DFT results

PET-OMat-S (machine-learned potential) gives rhombohedral Ru-Rh compound RuRh in R-3m, no. 166 a volume of 13.9 Å³/atom.
PBEsol predicts that hexagonal tantalum vanadium nitride (TaVN2) in P-6m2, no. 187 has a density of states within about 0.2 eV of the Fermi level of 0.094 states/eV per atom.
PBE+U gives Co2S2O9 in Fdd2 a lattice constant a of 7.012 Å, a lattice constant b of 26.37 Å and a lattice constant c of 7.089 Å.
Stillinger-Weber (force field) gives orthorhombic Cd4S3Te in Amm2, no. 38 (+3% (010) biaxial strain, out-of-plane dimension fixed) an energy relative to the unstrained cell of 19.36 meV/atom and a mean in-plane stress, positive in tension of 3.640 GPa.
r2SCAN predicts that hexagonal titanium cobalt tin silicide (Ti3Co3SnSi2) in P-62m, no. 189 (fixed Ti3Co3GeSi2 cell) has a density of states within about 0.2 eV of the Fermi level of 0.699 states/eV per atom.
PBEsol predicts that Ca2NI in R-3m (-3% uniaxial strain along [11-20]) has a volume of 21.7 Å³/atom.
WC gives monoclinic yttrium scandium aluminum nitride (Y2Sc3AlN6) in C2/m, no. 12 (at p = 15 GPa) a calculated band gap of 0.00 eV.
PBE+D3(BJ) gives TaWSe4 in P-6m2 a lattice constant a of 3.361 Å, a lattice constant c of 12.53 Å, a density of 9.224 g/cm³, a mean distance to the nearest neighbour of 2.564 Å, a shortest distance from Ta to its first shell of neighbours of 2.581 Å and a longest distance from Ta to its first shell of neighbours of 2.581 Å. When W0.50Ta0.50Se2 (alloy, CdCl2 type, R-3m) is measured, the density is 8.999 g/cm³ (powder, X-ray density).
PBE predicts that LiPt4Au2Cd in Pmmm (+1.2% biaxial strain in the (001) plane) has a density of states within about 0.2 eV of the Fermi level of 0.488 states/eV per atom, an energy relative to the unstrained cell of 2.454 meV/atom and a mean in-plane stress, positive in tension of 1.963 GPa.
MACE-MPA-0 (machine-learned potential) predicts that a two-dimensional structure of tungsten molybdenum telluride (WMoTe4) (-2% uniaxial strain along the shortest lattice vector) has an energy relative to the unstrained cell of 2.738 meV/atom and a uniaxial stress, positive in tension of -1.216 N/m.
WC gives GaIn3O6 in R3 a mean electron mass of 0.14 m_e.
PBE predicts that orthorhombic HfMoWTiO8 in Pmmm, no. 47 ((100) plane strained biaxially by +2%) has a net moment of 0.18 μB/atom.
HSE06@PBE predicts that monoclinic Y2SiGeO7 in Cm, no. 8 has a calculated smallest direct gap of 6.341 eV.
PBE+D3(BJ) predicts that orthorhombic tungsten molybdenum vanadium sulfide (W2MoVS8) in Pmm2, no. 25 ((010) plane strained biaxially by -2%) has a longest distance from V to its first shell of neighbours of 2.352 Å and a strain normal to the (010) plane of 0.694 %.
PET-OMat-S (machine-learned potential) gives orthorhombic cobalt hafnium vanadium silicide (Co4HfVSi4) in Cmmm, no. 65 a volume of 12.9 Å³/atom.
PBE gives monoclinic Ta2N2PI in Pc, no. 7 an energy of formation of -0.53 eV/atom.
PBEsol gives TlInS2-III in P63/mmc a lattice constant a of 3.826 Å, a lattice constant c of 14.64 Å, a density of 6.860 g/cm³, a mean distance to the nearest neighbour of 2.761 Å, a shortest distance from In to its first shell of neighbours of 2.637 Å and a longest distance from In to its first shell of neighbours of 2.637 Å. Experiment gives it a = 3.83, c = 14.88 Å (diffraction).
MACE-MPA-0 (machine-learned potential) predicts that hexagonal lanthanum gold germanide (LaAuGe) in P63mc, no. 186 has a volume of 24.4 Å³/atom. Experiment gives LaAuGe (P63mc) a volume of 23.45 Å³/atom (diffraction).
revPBE predicts that hexagonal molybdenum nitride (MoN) in P63/mmc, no. 194 ((0001) plane strained biaxially by +1%) has a volume of 10.4 Å³/atom. Experiment gives unstrained MoN (P63mc) a volume of 10.01 Å³/atom (diffraction).
PBE+U gives monoclinic thallium chromium cobalt oxide (TlCr2CoO6) in C2/m, no. 12 a lattice constant a of 5.059 Å, a lattice constant b of 8.823 Å, a lattice constant c of 5.824 Å and a β of the conventional cell of 108.6 °.
r2SCAN predicts that NaZnF3 in Pnma (-1.5% biaxial strain in the (001) plane) has an energy relative to the unstrained cell of 2.496 meV/atom and a mean in-plane stress, positive in tension of -2.258 GPa.
MACE-MPA-0 (machine-learned potential) gives orthorhombic Fe-Co-Pt compound Fe3Co4Pt in Cmmm, no. 65 a lowest optical phonon at the zone centre (negative if imaginary) of 67.28 cm⁻¹.
SevenNet-0 (machine-learned potential) gives trigonal GeSi2 in P-3m1, no. 164 (+2% (0001) biaxial strain, out-of-plane dimension fixed) (remark: without LO-TO splitting) a top optical phonon of 386 cm-1.
PBE predicts that NaScZr2O6 in I-42m (remark: doubtful) has a mean electron mass of 2.33 m_e.